[DFT-HSE06] orthorhombic SnPtO4 in Cmmm, biaxial ε_∥ = -1.5%, (100) plane: volume per atom = 11.1 Å^3/atom
[DFT-r2SCAN] monoclinic AgAsSe in P2_1/m: volume per atom = 21.5 Å^3/atom
[N12-SX] tetragonal RhNi3Al4 in P4/mmm: volume per atom = 12.1 Å^3/atom
[PET-OMat-S (machine-learned potential)] cubic HfSb in Fm-3m: volume per atom = 24.6 Å^3/atom
[r²SCAN+D3(BJ)] triclinic niobium pentoxide in P-1: volume per atom = 13.0 Å^3/atom; vs lab value: Nb2O5 (C2/c): volume 11.91 Å³/atom (diffraction)
[PET-OMat-S (machine-learned potential)] hexagonal TiPdGe in P-62m, [1-100] axis strained uniaxially by +2%: volume per atom = 15.9 Å^3/atom; vs lab value: unstrained TiPdGe (P-62m): volume 15.52 Å³/atom (293 K, diffraction)
[r²SCAN+D3(BJ)] TiSnZrS3Se3 in R3: volume per atom = 23.4 Å^3/atom
[rev-vdW-DF2] SnZr2Se3Te2S in Cm: volume per atom = 27.4 Å^3/atom